Calculated properties

LaPdSnGe<sub>2</sub> [#99]
functional: DFT-PBEsol
volume per atom: 21.4 Å3/atom

MnSi2B2O8 [P321]
functional: r2SCAN+U
formation energy: -2.76 eV atom⁻¹

MnO [#36]
functional: DFT-HSE06
largest atomic magnetic moment: 4.01 μB
spontaneous magnetization: 0.00 T
energy change from FM to the most stable non-FM ordering: -202 meV per magnetic atom
experiment: MnO (Fm-3m): ordered moment 4.79 μB (for Mn)

BaSiOS<sub>2</sub> [#19]
functional: DFT-PBE
magnetization M: 0.00 Bohr magnetons per atom

ZnSO<sub>4</sub> [#20]
functional: DFT-HSE06
calculated energy gap: 6.54 eV

KAlTe<sub>2</sub> [#140]
functional: HSEsol
calculated minimum direct energy gap: 2.55 eV
calculated energy gap including spin-orbit interaction: 2.25 eV
D<sub>calc</sub>: 4.26 g/cm³
energy relative to competing phases: -74 meV/atom

SrGd2Fe2O7 [P42/mnm]
functional: r2SCAN+U
formation energy: -2.88 eV atom⁻¹

LiAgIn<sub>2</sub>S<sub>4</sub> [#82]
functional: r2SCANh
calculated energy gap: 2.40 eV

MoFeB [#62]
functional: DFT-r2SCAN
G: 160 GPa
Young's modulus E: 398 GPa

Ti<sub>6</sub>GaSn [#187]
functional: DFT-PBE
G: 33 GPa
Young's modulus E: 91 GPa

LiFeF<sub>4</sub> [#109]
functional: r2SCAN+U
max. AM spin splitting: 0.26 eV
average altermagnetic spin splitting: 0.054 eV

Y<sub>2</sub>CoGe<sub>2</sub> [#12]
functional: DFT-PBE
D<sub>calc</sub>: 6.38 g/cm³
energy relative to competing phases: 0 meV/atom
cohesion energy: 4.94 eV atom⁻¹
density of states at the Fermi energy: 0.63 per eV per atom

La<sub>3</sub>Sn<sub>5</sub> [#63]
functional: DFT-r2SCAN
D<sub>calc</sub>: 7.13 g/cm³
energy relative to competing phases: 7 meV/atom
cohesion energy: 4.31 eV atom⁻¹
density of states at the Fermi energy: 0.70 per eV per atom

YScSi<sub>3</sub> [#63]
functional: DFT-r2SCAN
D<sub>calc</sub>: 3.90 g/cm³
energy relative to competing phases: 41 meV/atom
cohesion energy: 5.12 eV atom⁻¹
density of states at the Fermi energy: 0.39 per eV per atom

K2AgP [Cmcm]
functional: DFT-PBE
D<sub>calc</sub>: 3.10 g/cm³
energy relative to competing phases: -37 meV/atom
cohesion energy: 2.30 eV atom⁻¹

Ca<sub>4</sub>FeO<sub>5</sub> [#5]
functional: r2SCAN+U
formation energy: -2.90 eV atom⁻¹

Ir<sub>2</sub>PdB<sub>3</sub> [#194]
functional: DFT-r2SCAN
D<sub>calc</sub>: 13.49 g/cm³
energy relative to competing phases: 138 meV/atom
cohesion energy: 6.26 eV atom⁻¹
density of states at the Fermi energy: 0.38 per eV per atom

MnSiN2 [Pna21]
functional: DFT-r2SCAN
largest atomic magnetic moment: 3.86 μB
spontaneous magnetization: 0.00 T
energy change from FM to the most stable non-FM ordering: -264 meV per magnetic atom

Rb4Au2O [I4/mmm]
functional: DFT-r2SCAN
volume per atom: 37.0 Å3/atom

NaV<sub>3</sub>O<sub>8</sub> [#13]
functional: r2SCAN+U
volume per atom: 10.9 Å3/atom
experiment: NaV3O8 (P21/m): volume 14.65 Å³/atom (diffraction)

CuF<sub>2</sub> [#29]
functional: r2SCAN+rVV10
formation energy: -1.83 eV atom⁻¹
experiment: CuF2 (P21/c): formation enthalpy -543 kJ/mol (298 K)

Gd<sub>7</sub>P<sub>3</sub>Se<sub>6</sub> [#162]
functional: DFT-PBE
volume per atom: 27.7 Å3/atom

Sr<sub>2</sub>Mg<sub>2</sub>Pd<sub>6</sub>Pt<sub>3</sub>Al<sub>6</sub> [#166]
functional: DFT-PBE
formation energy: -0.83 eV atom⁻¹

LiTiN<sub>2</sub> [#166]
functional: DFT-r2SCAN
D<sub>calc</sub>: 3.59 g/cm³
energy relative to competing phases: 335 meV/atom
cohesion energy: 4.95 eV atom⁻¹
density of states at the Fermi energy: 0.44 per eV per atom

TiFe<sub>2</sub>Co<sub>4</sub>Al [#123]
functional: DFT-r2SCAN
D<sub>calc</sub>: 7.38 g/cm³
energy relative to competing phases: 59 meV/atom
cohesion energy: 4.92 eV atom⁻¹
density of states at the Fermi energy: 0.22 per eV per atom

Tl<sub>2</sub>Be<sub>3</sub>S<sub>4</sub> [#72]
functional: DFT-HSE06
calculated energy gap: 1.87 eV

AgGaGeSe<sub>4</sub> [#82]
functional: DD-RSH-CAM with spin-orbit coupling
calculated energy gap: 2.59 eV
experiment: Ag0.5Ga0.5Ge0.5Se2 (alloy, I-42d): band gap 1.85 eV (optical absorption)

Rh<sub>2</sub>I<sub>5</sub>Cl [#9]
functional: DFT-HSE06
calculated energy gap: 2.05 eV

Lu<sub>4</sub>MnS<sub>7</sub> [#8]
functional: DFT-r2SCAN
formation energy: -2.08 eV atom⁻¹

double perovskite Ba2CdWO6 [Fm-3m]
functional: DFT-r2SCAN
formation energy: -2.64 eV atom⁻¹

Cd<sub>3</sub>(AsO<sub>4</sub>)<sub>2</sub> [#5]
functional: DFT-r2SCAN
D<sub>calc</sub>: 5.55 g/cm³
energy relative to competing phases: 28 meV/atom
cohesion energy: 3.84 eV atom⁻¹

NaMnAs [P4/nmm]
functional: r2SCANh
volume per atom: 21.0 Å3/atom
experiment: volume 20.87 Å³/atom (diffraction)